Computed values

Crystal & Symmetry & Theory & Result & experiment \\
\hline
monoclinic C2HN7O6 & P21/c, #14 & r2SCAN+rVV10 & cell volume per atom 11.4 Å3/atom & volume 11.85 Å³/atom (100 K, diffraction) \\
monoclinic Zr4N3 & C2/m, #12 & PBEsol & E_form -1.72 eV atom⁻¹ & - \\
monoclinic Li4Mn3Ti5O16 & P21, #4 & r2SCAN+U & E_form -2.81 eV atom⁻¹ & - \\
Hg4ZnTeSe4 & I-4m2 & r2SCAN+rVV10 & theoretical band gap Eg 0.00 eV & - \\